Simulation summary

Compound; Space group; experiment; Method; Atomic volume [Å³/atom]
O8TiVW2; Cm, #8; -; DFT-PBEsol; 12.0
delta-tungsten mononitride; -; volume = 10.23 Å³/atom (diffraction); DFT-PBE; 10.3
C5Ta3W2; Immm, #71; -; DFT-r2SCAN; 10.8
bismuth-I; -; volume = 35.38 Å³/atom (diffraction); SevenNet-0 (machine-learned potential); 35.9